Calculated properties

compound	space group	observed	method	remark	top zone-centre optical mode [cm⁻¹]
zinc-blende SiGe	F-43m	Si0.5Ge0.5 (diamond-type random alloy, Fd-3m): highest zone-centre phonon 490 cm⁻¹ (film, 300 K, Raman scattering)	DFT (LDA)	without LO-TO splitting	416
GaLiS₂	P3m1	-	DFT-PBE	without LO-TO splitting	451